| crystal | space group | case | experimental value | functional | remark | result |
|---|---|---|---|---|---|---|
| Sb4S3Se3 | Pm | ε_[010] = -0.5%, uniaxial | Sb4S3Se3 (alloy, Pnma): band gap 1.33 eV (nanostructure, optical absorption) | DFT (LDA) | - | calculated band gap 0.89 eV |
| Al5P4As | I-4 | -2% isotropic strain within the (001) plane | - | PET-OMAD-S (machine-learned potential) | - | volume 20.5 Å³ per atom |
| AlN | F-43m | - | AlN (P63mc): transverse speed of sound 6280 m/s (ceramic), Debye temperature 950 K; AlN (wurtzite, P63mc): longitudinal speed of sound 10127 m/s | AM05 | - | longitudinal speed of sound in a polycrystal 10.54 km/s; transverse speed of sound in a polycrystal 6.066 km/s; elastic Debye temperature 916.4 K |
| high-temperature hexagonal CuCsCl3 | - | pressurized to 3 GPa | CuCsCl3 (P6122): ordered moment 0.58 μB (for Cu, at 4.2 K, by neutron diffraction, on a single crystal) | DFT-PBEsol | - | density of states within about 0.2 eV of the Fermi level 1.061 states/eV per atom; largest spin moment on one atom 0.000 μB |
| perovskite-type RbNbO3 | Amm2 | - | - | HSE06@PBE | - | calculated band gap 4.02 eV |
| TiHfO4 | P4/mmm | at the lattice parameters of HfZrO4 | - | DFT-r2SCAN | without LO-TO splitting | highest zone-center phonon 645 cm⁻¹ |
| Al2ScYN4 | Pmm2 | - | - | DFT (LDA) | - | hole mass (harmonic mean over directions) 0.414 m_e |
| Sn4MoS10 | P-3m1 | - | - | DFT (LDA) | doubtful: it includes the strain energy of another functional's geometry | formation energy -0.49 eV per atom |